Computed values

Compound  Space group  Case  Method  Remark  Result  experiment
hexagonal Pt<sub>2</sub>Si<sub>3</sub>  P6<sub>3</sub>/mmc  biaxially strained by +1.6% in the (0001) plane  GGA-PBE  -  a 4.003 angstrom; c-axis length 11.99 angstrom; crystallographic density D<sub>x</sub> 9.468 g/cc; mean nearest-neighbor separation 2.487 angstrom; distance from platinum to the closest atom in its first coordination shell 2.438 angstrom; longest Pt bond length in the first coordination shell 2.728 angstrom  Pt2Si3 (P63/mmc): a = 3.841, c = 11.924 Å (film, X-ray diffraction)
orthorhombic Ni<sub>5</sub>PtFeMn  Pmm2  -  r²SCAN  -  magnetization M 1.3 Bohr magnetons per atom  -
MnPBr  Pca21  spins alternating (001) planes  GGA-PBE  -  electronic density of states near the Fermi level (within about 0.4 eV) 0.545 states/eV per atom; maximum site-projected spin moment 2.122 μ_B; energy referenced to the solution from a ferromagnetic initial guess -71.32 meV per Mn atom  -
orthorhombic AlIn<sub>2</sub>P<sub>2</sub>As  Imm2  -  PET-OMAD-S (machine-learned potential)  -  volume 24 Å3/atom  -
monoclinic TiHf<sub>2</sub>S<sub>6</sub>  C2/m  biaxially strained by +2% in the (001) plane  r2SCAN+D3(BJ)  doubtful  electron effective mass m* 0.94 m_0  -
tetragonal Ru<sub>2</sub>SrAs<sub>2</sub>  I4/mmm  -  r²SCAN  -  volume 20 Å3/atom  -
WMoO6  Pm  +1.2% biaxial strain in the (001) plane  optB88-vdW  doubtful  reciprocal of the direction-averaged inverse hole effective mass 1.800 m_0  -
BaSiCS  -  sheet  WC  doubtful: the gap is so narrow that the bands may be crossed or inverted  theoretical band-gap energy 0.1 eV  -
tetragonal SiGa  I-4m2  -  LDA  -  electronic density of states near the Fermi level (within about 0.2 eV) 0.434 states/eV per atom; Fermi-surface average of v<sub>F</sub> 11.50 10⁵ m/s  -
HfNbO4  P-4m2  at 20 GPa  r²SCAN  -  electronic density of states near the Fermi level (within about 0.2 eV) 0.656 states/eV per atom  -
monoclinic Mn<sub>4</sub>ScNaAs<sub>4</sub>  C2/m  (010) biaxial strain, ε<sub>∥</sub> = +2%, ε<sub>⊥</sub> = 0  GGA-PBEsol  -  mean nearest-neighbor separation 2.486 angstrom; distance from arsenic to the closest atom in its first coordination shell 2.354 angstrom; longest As bond length in the first coordination shell 3.057 angstrom  -
trigonal Ge<sub>3</sub>S<sub>2</sub>Se  P-3m1  -  r²SCAN  doubtful: it includes the strain energy of another functional's geometry  enthalpy of formation -0.1 eV/atom  -